Calculated properties

Task: estimate the r²SCAN result for hexagonal Ta₁₂Al₃C₈ [#193].
Answer: compression modulus 238 GPa

Task: estimate the r²SCAN result for LaAg4In3(SeO4)8 [C2/m].
Answer: compression modulus 36 GPa

Task: estimate the r²SCAN result for tetragonal Fe₃Ni₂ [#139].
Answer: compression modulus 182 GPa
In the lab, Fe0.60Ni0.40 (alloy, Fm-3m) shows a bulk modulus of 129 GPa (paramagnetic-state modulus).

Q: What does r²SCAN give for fcc La [Fm-3m]?
A: The compression modulus is 22 GPa.
In the lab, it shows a bulk modulus of 23.1 GPa (fcc).

Q: What does r²SCAN give for LiCd3 [P63/mmc]?
A: The compression modulus is 49 GPa.

Task: estimate the r²SCAN result for tetragonal Zr₂Cu₂In [#136].
Answer: compression modulus 123 GPa

Task: estimate the r²SCAN result for orthorhombic TiGeO₄ [#63].
Answer: compression modulus 107 GPa

Task: estimate the r²SCAN result for ScRh3 [Pm-3m].
Answer: compression modulus 205 GPa

Q: What does r²SCAN give for rhombohedral BaMgO₂ [#166]?
A: The compression modulus is 99 GPa.

Task: estimate the r²SCAN+rVV10 result for Ni4Sb3Te5 [R3].
Answer: compression modulus 89 GPa

Task: estimate the PBEsol result for 211 MAX phase Ta₂AlC.
Answer: compression modulus 205 GPa
In experiments on it, the bulk modulus is 251 GPa (by compression in a diamond-anvil cell).

Task: estimate the r²SCAN result for cubic Li₂CuGe [#216].
Answer: compression modulus 68 GPa

Q: What does r²SCAN+rVV10 give for Sn5SbTe4 [I4/mmm]?
A: The compression modulus is 48 GPa.

Task: estimate the r²SCAN result for Zr5MnSb2 [I4/mcm].
Answer: compression modulus 112 GPa

Q: What does r²SCAN+rVV10 give for monoclinic HZO (HfZrO₄) [#4]?
A: The compression modulus is 220 GPa.

Task: estimate the r²SCAN+rVV10 result for cubic Zr₃AlC [#221].
Answer: compression modulus 144 GPa